| Formula | Symmetry | Case | Method | Remark | Result | lab value |
|---|---|---|---|---|---|---|
| MgPb2S2Se | P-3m1 | on the lattice of Pb2CdS2Se | rev-vdW-DF2 | - | calculated minimum vertical band gap 0.740 eV | - |
| K3AuO | Pm-3m | - | DFT-r2SCAN | - | electron effective mass 0.38 m₀ | - |
| CaCl2-type calcium bromide | Pnnm | - | TPSS | - | V/N 34 Å3/atom | volume = 32.74 Å³/atom (diffraction) |
| zinc-blende CdTe | F-43m | - | HSE06@PBE | - | calculated minimum vertical band gap 1.436 eV | band gap = 1.5 eV (sphalerite, at Γ) |
| TiFe | Pm-3m | on the lattice of TiRu | DFT-PBEsol | doubtful | average DOS within approximately ±0.2 eV of the Fermi level 0.344 states/eV per atom | - |
| rocksalt strontium sulphide | Fm-3m | +3.6% biaxial strain in the (001) plane | DFT-PBEsol | doubtful | electron effective mass 0.43 m₀ | - |
| cubic boron arsenide | F-43m | +1.2% biaxial strain in the (110) plane | MACE-MPA-0 (machine-learned potential) | - | strain energy per atom 3.924 meV per atom; average in-plane stress (tensile positive) 3.760 GPa | - |
| GaHSiSr | P3m1 | +3.6% biaxial strain in the (0001) plane, other dimensions held | HSE06@PBE | - | calculated band gap 0.7 eV | - |
| zinc-blende ZnSe | F-43m | - | DFT-PBEsol | - | a-axis lattice constant 5.630 Å; volumetric mass density 5.373 g/cm^3; mean distance to the closest neighbouring atom 2.438 Å; smallest first-neighbour distance of selenium 2.438 Å; largest Se–ligand distance in the first coordination shell 2.438 Å | a = 5.669 Å (cubic), density = 5.263 g/cm³ (stilleite, cubic, 298 K, X-ray cell volume) |
| RuAl (ruthenium aluminide) | P4/mmm | on the lattice of RuIr | DFT-PBEsol | doubtful | mean Fermi velocity ⟨vF⟩ 4.561 10⁵ m/s | - |
| CaPb3 | Pm-3m | - | DFT-PBEsol | - | highest Γ-point phonon frequency of the simulation cell 153.7 cm^-1 | - |
| BeZnS2 | P-4m2 | +1% uniaxial strain along [100] | PW91 | doubtful | electron effective mass 0.41 m₀ | - |